Calculated properties

TiTaO4 (Cmc21) was studied in SevenNet-0 (machine-learned potential), where its formation enthalpy equals -2.75 eV atom⁻¹. GeBi2Sb2Se7 (P3m1) was studied in PET-OMAD-S (machine-learned potential) (remark: doubtful: it includes the strain energy of another functional's geometry), where its formation enthalpy equals -0.30 eV atom⁻¹. Within MS2, AgAuF4 (I4/mcm) (remark: doubtful: it includes the strain energy of another functional's geometry) is found to have a formation enthalpy of -1.04 eV atom⁻¹. Cs2NaAlH6 (Fm-3m) was studied in revTPSS, where its formation enthalpy equals -0.33 eV atom⁻¹. ZrHf3O8 (Cm) was studied in LDA (remark: doubtful: it includes the strain energy of another functional's geometry), where its formation enthalpy equals -3.88 eV atom⁻¹. Gd2Mn2Al (Cmce) was studied in PBE+U, where its formation enthalpy equals -0.01 eV atom⁻¹. Cr2AlSbSe6 (R3) was studied in GGA-PBE (remark: doubtful: it includes the strain energy of another functional's geometry), where its formation enthalpy equals -0.54 eV atom⁻¹. η-Fe5Si3 was studied in vdW-DF-C09, where its formation enthalpy equals -0.41 eV atom⁻¹. When Fe5Si3 (P63/mcm) is measured, the formation enthalpy is -245 kJ/mol (298 K). In4AlP3Sb2 (Cm) was studied in r²SCAN (remark: doubtful: it includes the strain energy of another functional's geometry), where its formation enthalpy equals -0.32 eV atom⁻¹. Within PET-OMat-S (machine-learned potential), NiAuGe2 (Pmn21) is found to have a formation enthalpy of -0.05 eV atom⁻¹. VNiSi (F-43m) was studied in SevenNet-l3i5 (machine-learned potential), where its formation enthalpy equals -0.36 eV atom⁻¹. Within MACE-MPA-0 (machine-learned potential), ScLaAl2O6 (P-3m1) is found to have a formation enthalpy of -3.25 eV atom⁻¹. Within MS2, SiGe (R-3m) (remark: doubtful: it includes the strain energy of another functional's geometry) is found to have a formation enthalpy of 0.03 eV atom⁻¹. Au2GeS3 (Cc) was studied in GGA-PBEsol, where its formation enthalpy equals -0.07 eV atom⁻¹. Within revPBE, Sr2TiHfO6 (Amm2) (remark: doubtful: it includes the strain energy of another functional's geometry) is found to have a formation enthalpy of -3.08 eV atom⁻¹. Within GGA-PBE, In5Ga3S8 (C2) (remark: doubtful: it includes the strain energy of another functional's geometry) is found to have a formation enthalpy of -0.45 eV atom⁻¹. Within LAK, InGaAs2 (P4/mmm) (remark: doubtful: it includes the strain energy of another functional's geometry) is found to have a formation enthalpy of 0.28 eV atom⁻¹. ZrSi3O8 (Fmm2) was studied in GGA-PBE (remark: doubtful: it includes the strain energy of another functional's geometry), where its formation enthalpy equals -2.80 eV atom⁻¹. Within GGA-PBEsol, Cu5Sn3 (P-6m2) is found to have a formation enthalpy of 0.12 eV atom⁻¹. Within r²SCAN, W2CSi (R-3m) is found to have a formation enthalpy of 0.14 eV atom⁻¹. rhombohedral BaTiO3 was studied in GGA-PBEsol (remark: doubtful: it includes the strain energy of another functional's geometry), where its formation enthalpy equals -3.17 eV atom⁻¹. In experiments on BaTiO3 (P4mm), the formation enthalpy is -1660 kJ/mol (298 K, Barin's thermochemical tables). Within GGA-PBE, SrSnZr2O6 (P4/mmm) (remark: doubtful: it includes the strain energy of another functional's geometry) is found to have a formation enthalpy of -2.78 eV atom⁻¹. Within r²SCAN, Ba2PbWO6 (I4/m) (remark: doubtful: it includes the strain energy of another functional's geometry) is found to have a formation enthalpy of -2.58 eV atom⁻¹. Within LDA, Ti4In2CN (P-3m1) (remark: doubtful: it includes the strain energy of another functional's geometry) is found to have a formation enthalpy of -1.15 eV atom⁻¹.